HgCs2S2 (Pbam) by DFT-PBEsol => electron effective mass 0.54 electron masses
GaAuS2 (P3m1) by MACE-MPA-0 (machine-learned potential) => formation energy -0.24 eV per atom
V2CdMgO7 (Ima2) by DFT-r2SCAN => largest spin moment on one atom 0.000 μB
MgCa2Li (Fm-3m), -1% equibiaxial strain in (001) by PET-OMAD-S (machine-learned potential) => energy relative to the unstrained cell 0.488 meV/atom, mean in-plane stress, positive in tension -0.255 GPa
ordered Sc0.5Al0.5N (R-3m) by DFT-PBEsol => volume 9.8 Å³ per atom
Zn5CdO6 (Cm), -4.5% equibiaxial strain in (010) by rVV10 => theoretical smallest direct gap 0.341 eV
TiWRu2 (P4/mmm), -4.5% biaxial strain in the (001) plane by rSCAN => density of states within about 0.2 eV of the Fermi level 0.627 states/eV per atom, mean Fermi velocity 5.555 10⁵ m/s
Ru3Mo3P2 (Pm) by PET-MAD-S 1.6 (machine-learned potential) => formation energy -0.17 eV per atom
Si5C3Ge2 (Imm2) by DFT-r2SCAN (remark: doubtful: it relaxed to a cell whose proportions differ from the given one's by over 8%) => density of states within about 0.2 eV of the Fermi level 0.098 states/eV per atom
Nb3HfSe5O3 (Pmm2) by DFT-PBEsol => formation energy -1.45 eV per atom
Zr2PbBaO6 (I4mm), +1.6% equibiaxial strain in (001) by PBE0@PBE (remark: doubtful: the k-points may have missed a band edge, or a crossing of bands) => theoretical band gap 5.86 eV
chalcopyrite MgSiN2 (I-42d) by PW91 => volume 10.9 Å³ per atom
ordered In0.5Ga0.5N (P-4m2) by DFT (LDA) => elastic constant C33 218.0 GPa, elastic constant C44 101.8 GPa, Poisson's ratio (Hill average) 0.308, Vickers hardness (empirical estimate) 10.72 GPa, longitudinal speed of sound in a polycrystal 6.160 km/s, transverse speed of sound in a polycrystal 3.246 km/s
ordered Hf0.5Ti0.5Si (P21/m) by PBEsol+D3(BJ) => volume 15.1 Å³ per atom
Sn2GeSi (Pm), -2% uniaxial strain along [001] by DFT-r2SCAN => energy relative to the unstrained cell 4.175 meV/atom, uniaxial stress, positive in tension -2.348 GPa
Zn3S2Se (Cm), -1.6% uniaxial strain parallel to [100] by HSE06@PBE => theoretical smallest direct gap 2.866 eV
Fe4HfCa (F-43m) by MACE-MPA-0 (machine-learned potential) => bulk modulus 114 GPa
Fe3Mn (Pm-3m), +1.5% equibiaxial strain in (001) by MEAM (force field) => energy relative to the unstrained cell 1.521 meV/atom, mean in-plane stress, positive in tension 1.193 GPa
Zr3HfO8 (Amm2) by HSE06@PBE => theoretical smallest direct gap 6.225 eV
2H-WSe2, +0.8% uniaxial strain parallel to [1-100] by PBE+D3(BJ) => mean transverse strain -0.131 %
Pb3Se2Te (Immm), -2.4% uniaxial strain parallel to [010] by GFN1-xTB (tight binding) => energy relative to the unstrained cell 15.84 meV/atom, uniaxial stress, positive in tension -8.011 GPa
MnSe (Cmc21), -1% uniaxial strain along [010] by DFT-PBEsol => lattice constant a 4.070 Å, lattice constant b 6.753 Å, lattice constant c 6.702 Å, density 4.828 g/cm³, mean distance to the nearest neighbour 2.455 Å, shortest distance from Se to its first shell of neighbours 2.455 Å; vs measured: unstrained MnSe (Fm-3m): density 5.55 g/cm³ (288 K)
Al2RhIr (P4/mmm), +1% equibiaxial strain in (001) by DFT-r2SCAN => volume 13.5 Å³ per atom
MnP-type NiSi (Pnma) by GFN1-xTB (tight binding) (remark: doubtful: it relaxed to a cell whose proportions differ from the given one's by over 8%) => volume 13.9 Å³ per atom; vs measured: volume 12.10 Å³/atom (diffraction)
Zn7Nb6 (R-3m), -1.5% equibiaxial strain in (0001) by DFT (LDA) => volume 14.5 Å³ per atom
ZrTaCSi (R3m), at 6 GPa by DFT-PBEsol => density of states within about 0.2 eV of the Fermi level 0.611 states/eV per atom, mean Fermi velocity 4.243 10⁵ m/s
CdZn3S3Se (P3m1) by PET-OMat-S (machine-learned potential) (remark: without LO-TO splitting) => highest zone-center phonon 322 cm⁻¹
ordered AlP0.75As0.25 (I-42m) by GW (G₀W₀@PBE) (remark: doubtful: the step to a band edge, which was taken from another method's bands, may not hold here) => theoretical band gap 2.15 eV
Nb3W2 (Fmmm), +1% equibiaxial strain in (001) by DFT-PBEsol => lattice constant a 3.236 Å, lattice constant b 4.576 Å, lattice constant c 22.68 Å, density 12.79 g/cm³, mean distance to the nearest neighbour 2.742 Å, shortest distance from W to its first shell of neighbours 2.686 Å
Re4Se3Te5 (P3m1) by DFT-PBE => magnetic moment 0.22 μB per atom
ordered Sn0.2Si0.3Ge0.5 (R3m), +0.75% uniaxial strain parallel to [0001] by GFN1-xTB (tight binding) => energy relative to the unstrained cell 0.469 meV/atom, uniaxial stress, positive in tension 0.773 GPa
fluorite-type Ga2Pt (Fm-3m) by DFT-PBE => lattice constant a 6.010 Å, density 10.24 g/cm³, mean distance to the nearest neighbour 2.602 Å; vs measured: a = 5.911 Å (fluorite)